Calculated properties

Crystal  Space group  Case  measured  Method  Remark  Result
ZrPtS3Se  Pm  -  -  PBE0  -  calculated band gap 2.07 eV
lanthanum silver gold oxide La2AgAuO4  P-1  +2% uniaxial strain parallel to [010]  -  HSE06  -  longest distance from O to its first shell of neighbours 2.431 Å; mean transverse strain -0.591 %
HgGaBr4  P-1  +1.5% biaxial strain in the (001) plane  -  r2SCAN+D3(BJ)  -  energy relative to the unstrained cell 0.765 meV/atom; mean in-plane stress, positive in tension 0.304 GPa
Ni2SiO4  Fd-3m  at 20 GPa  Ni2SiO4 (Fd-3m) at ambient pressure: volume 9.30 Å³/atom (293 K, diffraction)  HSE06  -  volume 8.6 Å³ per atom
alpha-MnMoO4-type chromium(III) vanadate  -  -  -  r²SCAN  -  shortest distance from Cr to its first shell of neighbours 1.905 Å; longest distance from Cr to its first shell of neighbours 2.059 Å
Ru-Cu-Ga compound RuCu3Ga5  I-4m2  P = 10 GPa  -  r²SCAN  -  reflectance at 589 nm 61.41 %; refractive index at 589 nm 3.377; extinction coefficient at 589 nm 3.980; refractive index at 193 nm 1.148; extinction coefficient at 193 nm 2.136
hexagonal close-packed elemental ruthenium  -  [1-100]–[0001] shear strain: +2.25%  -  PBEsol  -  density of states within about 0.2 eV of the Fermi level 0.794 states/eV per atom; mean Fermi velocity 6.573 10⁵ m/s; energy relative to the unstrained cell 4.410 meV/atom; shear stress 4.691 GPa
elemental fluorine  R-3m  P = 6 GPa  -  r2SCAN+D3(BJ)  doubtful: two programs disagree under rVV10  electron effective mass 1.20 electron masses
stannite copper cadmium tin selenide  -  [100]–[001] shear strain: +4.5%  -  AM05  -  energy relative to the unstrained cell 4.468 meV/atom; shear stress 1.285 GPa
Sr2SH2  P-3m1  [1-100]–[0001] shear strain: +4.5%  -  HSE06  -  onset of strong absorption (10 per μm) 4.290 eV; reflectance at 589 nm 10.95 %; refractive index at 589 nm 1.989; extinction coefficient at 589 nm 0.000; refractive index at 193 nm 2.396; extinction coefficient at 193 nm 0.885
Fe-Pt-Co compound FePtCo14  Amm2  -  -  HSE06  -  calculated band gap 0.00 eV
magnesium phosphide MgP2  Cmce  -  -  r²SCAN  -  shear modulus (Hill average) 45.27 GPa; Young's modulus (Hill average) 111.5 GPa; Poisson's ratio (Hill average) 0.231; longitudinal speed of sound in a polycrystal 7.112 km/s; transverse speed of sound in a polycrystal 4.207 km/s
Na2SnBrI3  I4mm  -  -  HSE06  -  lattice constant a 6.196 Å; lattice constant c 15.96 Å; density 3.388 g/cm³; mean distance to the nearest neighbour 2.916 Å; shortest distance from Sn to its first shell of neighbours 2.817 Å; longest distance from Sn to its first shell of neighbours 3.162 Å
Ni-Ag compound NiAg3  P6_3/mmc  -  -  PBEsol  -  volume 15.1 Å³ per atom
ZrHf2Se4Te2  P3m1  -  -  r2SCAN+rVV10  -  density of states within about 0.2 eV of the Fermi level 0.141 states/eV per atom
C21H12OSe2  P2/c  -  -  BEEF-vdW  doubtful  electron effective mass 4.55 electron masses
SrCu2O3  Pmmn  -  -  MS0  doubtful: it includes the strain energy of another functional's geometry  formation energy -1.47 eV per atom
SrHfN2O8  P-3  -  -  r²SCAN  doubtful  electron effective mass 3.32 electron masses
Cd6S3Se2Te  R3m  -  -  MACE-MPA-0 (machine-learned potential)  -  shear modulus (Hill average) 13.45 GPa; Young's modulus (Hill average) 36.48 GPa; elastic constant C11 60.46 GPa; elastic constant C12 35.05 GPa; elastic constant C13 29.09 GPa; elastic constant C33 73.07 GPa
Ca-Pt-Al compound CaPt2Al  P4/mmm  -  -  RPA@r2SCAN  -  formation energy -0.90 eV per atom
gadolinium yttrium aluminum oxide GdY3Al4O12  Pm  -  -  HSE06  doubtful: it includes the strain energy of another functional's geometry  formation energy -3.46 eV per atom
titanium(IV) selenide  Pa-3  -  -  GFN1-xTB (tight binding)  -  bulk modulus 76 GPa
Ag-Zn compound Ag3Zn8  C2/m  -  -  PBEsol  -  lowest optical phonon at the zone centre (negative if imaginary) 60.23 cm⁻¹
Co-Cu-Al compound Co5CuAl4  P4/mmm  -  -  r²SCAN  -  density of states within about 0.2 eV of the Fermi level 0.589 states/eV per atom; spin polarisation near the Fermi level -54.66 %; largest spin moment on one atom 1.113 μB